{"compound": "AsPO5", "space_group": "P41212", "method": "Boltzmann equation in r2SCAN", "fractional contribution of intermode tunnelling to κph at T = 300 K from the phonon Boltzmann equation in r2SCAN [%]": 4.68, "highest-to-lowest directional ratio of lattice thermal conductivity κl at 300 K obtained by solving the BTE with r2SCAN force constants": 2.53, "r2SCAN BTE phonon thermal conductivity κph in the direction of poorest heat conduction at 300 K [W/mK]": 6.13, "r2SCAN Boltzmann-equation mean phonon linewidth relative to frequency at 300 K [%]": 1.30, "average lattice thermal conductivity at 300 K (r2SCAN) [W/mK]": 9.26}
{"compound": "CdZn3S4", "space_group": "P-43m", "method": "Boltzmann equation in r2SCAN", "fractional contribution of intermode tunnelling to κph at T = 300 K from the phonon Boltzmann equation in r2SCAN [%]": 1.22, "highest-to-lowest directional ratio of lattice thermal conductivity κl at 300 K obtained by solving the BTE with r2SCAN force constants": 1.00, "r2SCAN BTE phonon thermal conductivity κph in the direction of poorest heat conduction at 300 K [W/mK]": 14.97, "r2SCAN Boltzmann-equation mean phonon linewidth relative to frequency at 300 K [%]": 1.48, "average lattice thermal conductivity at 300 K (r2SCAN) [W/mK]": 15.0}
{"compound": "In4HgP4S", "space_group": "R3m", "method": "Boltzmann equation in r2SCAN", "fractional contribution of intermode tunnelling to κph at T = 300 K from the phonon Boltzmann equation in r2SCAN [%]": 1.36, "r2SCAN Boltzmann-equation mean phonon linewidth relative to frequency at 300 K [%]": 1.81}
{"compound": "VMg2N3", "space_group": "Cmc2_1", "method": "Boltzmann equation in r2SCAN", "fractional contribution of intermode tunnelling to κph at T = 300 K from the phonon Boltzmann equation in r2SCAN [%]": 0.99, "highest-to-lowest directional ratio of lattice thermal conductivity κl at 300 K obtained by solving the BTE with r2SCAN force constants": 1.24, "κ_lat along the lowest-conductivity axis (T = 300 K, r²SCAN) [W/mK]": 30.3, "r2SCAN Boltzmann-equation mean phonon linewidth relative to frequency at 300 K [%]": 0.78, "Tr(κL)/3 at 300 K from DFT (r2SCAN) and the Boltzmann transport equation [W/mK]": 34.82}
{"compound": "HgMgS2", "space_group": "P-4m2", "method": "Boltzmann equation in r2SCAN", "fractional contribution of intermode tunnelling to κph at T = 300 K from the phonon Boltzmann equation in r2SCAN [%]": 4.06, "highest-to-lowest directional ratio of lattice thermal conductivity κl at 300 K obtained by solving the BTE with r2SCAN force constants": 2.21, "r2SCAN BTE phonon thermal conductivity κph in the direction of poorest heat conduction at 300 K [W/mK]": 1.39, "r2SCAN Boltzmann-equation mean phonon linewidth relative to frequency at 300 K [%]": 4.11, "Tr(κL)/3 at 300 K from DFT (r2SCAN) and the Boltzmann transport equation [W/mK]": 2.51}
{"compound": "BeSiSb2", "space_group": "I-42d", "method": "Boltzmann equation in r2SCAN", "fractional contribution of intermode tunnelling to κph at T = 300 K from the phonon Boltzmann equation in r2SCAN [%]": 0.25, "highest-to-lowest directional ratio of lattice thermal conductivity κl at 300 K obtained by solving the BTE with r2SCAN force constants": 1.07, "r2SCAN BTE phonon thermal conductivity κph in the direction of poorest heat conduction at 300 K [W/mK]": 77.19, "mean phonon Γ/ω (r2SCAN, 300 K) [%]": 0.2, "Tr(κL)/3 at 300 K from DFT (r2SCAN) and the Boltzmann transport equation [W/mK]": 80.84}
{"compound": "GaScO3", "space_group": "P6_3cm", "method": "Boltzmann equation in r2SCAN", "fractional contribution of intermode tunnelling to κph at T = 300 K from the phonon Boltzmann equation in r2SCAN [%]": 6.00, "highest-to-lowest directional ratio of lattice thermal conductivity κl at 300 K obtained by solving the BTE with r2SCAN force constants": 1.04, "r2SCAN BTE phonon thermal conductivity κph in the direction of poorest heat conduction at 300 K [W/mK]": 12.84, "r2SCAN Boltzmann-equation mean phonon linewidth relative to frequency at 300 K [%]": 1.70, "Tr(κL)/3 at 300 K from DFT (r2SCAN) and the Boltzmann transport equation [W/mK]": 13.02, "average lattice thermal conductivity at 300 K for a grain size of 20 nm (r2SCAN) [W/mK]": 4.44}
{"compound": "SnZnCu2Te3Se", "space_group": "Cm", "method": "Boltzmann equation in r2SCAN+rVV10", "fractional contribution of intermode tunnelling to κph at T = 300 K from the phonon Boltzmann equation in r2SCAN [%]": 1.21, "r2SCAN+vdW average phonon linewidth-to-frequency ratio at 300 K [%]": 1.5}
{"compound": "Ag3Pd6Te", "space_group": "P2_1/m", "method": "Boltzmann equation in r2SCAN", "fractional contribution of intermode tunnelling to κph at T = 300 K from the phonon Boltzmann equation in r2SCAN [%]": 34.81, "r2SCAN Boltzmann-equation mean phonon linewidth relative to frequency at 300 K [%]": 3.84}
{"compound": "Mg2CaSb2", "space_group": "P-3m1", "measured": "thermal conductivity = 4.55 W/(m K) (polycrystal, 295 K, laser flash)", "method": "Boltzmann equation in r2SCAN", "fractional contribution of intermode tunnelling to κph at T = 300 K from the phonon Boltzmann equation in r2SCAN [%]": 1.23, "highest-to-lowest directional ratio of lattice thermal conductivity κl at 300 K obtained by solving the BTE with r2SCAN force constants": 1.16, "r2SCAN BTE phonon thermal conductivity κph in the direction of poorest heat conduction at 300 K [W/mK]": 4.80, "mean phonon Γ/ω (r2SCAN, 300 K) [%]": 1.4, "Tr(κL)/3 at 300 K from DFT (r2SCAN) and the Boltzmann transport equation [W/mK]": 5.29}
{"compound": "BeCu2GeSe4", "space_group": "I-42m", "method": "Boltzmann equation in r2SCAN", "fractional contribution of intermode tunnelling to κph at T = 300 K from the phonon Boltzmann equation in r2SCAN [%]": 1.22, "r2SCAN Boltzmann-equation mean phonon linewidth relative to frequency at 300 K [%]": 1.51}
{"compound": "Ge2SeS", "space_group": "Pmc2_1", "method": "Boltzmann equation in r2SCAN+rVV10", "fractional contribution of intermode tunnelling to κph at T = 300 K from the phonon Boltzmann equation in r2SCAN [%]": 2.94, "highest-to-lowest directional ratio of lattice thermal conductivity κl at 300 K obtained by solving the BTE with r2SCAN force constants": 6.00, "r2SCAN BTE phonon thermal conductivity κph in the direction of poorest heat conduction at 300 K [W/mK]": 1.59, "r2SCAN Boltzmann-equation mean phonon linewidth relative to frequency at 300 K [%]": 1.22, "Tr(κL)/3 at 300 K from DFT (r2SCAN) and the Boltzmann transport equation [W/mK]": 4.83}
{"compound": "SnGa4Sb2Te", "space_group": "I-42m", "method": "Boltzmann equation in r2SCAN+rVV10", "fractional contribution of intermode tunnelling to κph at T = 300 K from the phonon Boltzmann equation in r2SCAN [%]": 1.00, "highest-to-lowest directional ratio of lattice thermal conductivity κl at 300 K obtained by solving the BTE with r2SCAN force constants": 1.11, "r2SCAN BTE phonon thermal conductivity κph in the direction of poorest heat conduction at 300 K [W/mK]": 13.39, "r2SCAN Boltzmann-equation mean phonon linewidth relative to frequency at 300 K [%]": 0.70, "average κ_lat (r2SCAN+vdW, 300 K) [W/mK]": 14.39}
{"compound": "delafossite CuScO2", "space_group": "R-3m", "method": "Boltzmann equation in r2SCAN", "fractional contribution of intermode tunnelling to κph at T = 300 K from the phonon Boltzmann equation in r2SCAN [%]": 0.67, "highest-to-lowest directional ratio of lattice thermal conductivity κl at 300 K obtained by solving the BTE with r2SCAN force constants": 1.50, "r2SCAN BTE phonon thermal conductivity κph in the direction of poorest heat conduction at 300 K [W/mK]": 19.24, "r2SCAN Boltzmann-equation mean phonon linewidth relative to frequency at 300 K [%]": 1.62, "average lattice thermal conductivity at 300 K (r2SCAN) [W/mK]": 22.4}
{"compound": "monoclinic fergusonite lutetium niobate", "method": "Boltzmann equation in r2SCAN", "fractional contribution of intermode tunnelling to κph at T = 300 K from the phonon Boltzmann equation in r2SCAN [%]": 8.47, "highest-to-lowest directional ratio of lattice thermal conductivity κl at 300 K obtained by solving the BTE with r2SCAN force constants": 1.37, "r2SCAN BTE phonon thermal conductivity κph in the direction of poorest heat conduction at 300 K [W/mK]": 4.03, "r2SCAN Boltzmann-equation mean phonon linewidth relative to frequency at 300 K [%]": 2.55, "Tr(κL)/3 at 300 K from DFT (r2SCAN) and the Boltzmann transport equation [W/mK]": 4.92, "average lattice thermal conductivity at 300 K for a grain size of 20 nm (r2SCAN) [W/mK]": 2.7}
{"compound": "kyawthuite (bismuth antimonate)", "space_group": "C2/c", "method": "Boltzmann equation in r2SCAN", "fractional contribution of intermode tunnelling to κph at T = 300 K from the phonon Boltzmann equation in r2SCAN [%]": 3.43, "highest-to-lowest directional ratio of lattice thermal conductivity κl at 300 K obtained by solving the BTE with r2SCAN force constants": 1.74, "κ_lat along the lowest-conductivity axis (T = 300 K, r²SCAN) [W/mK]": 6.18, "r2SCAN Boltzmann-equation mean phonon linewidth relative to frequency at 300 K [%]": 1.43, "Tr(κL)/3 at 300 K from DFT (r2SCAN) and the Boltzmann transport equation [W/mK]": 7.94}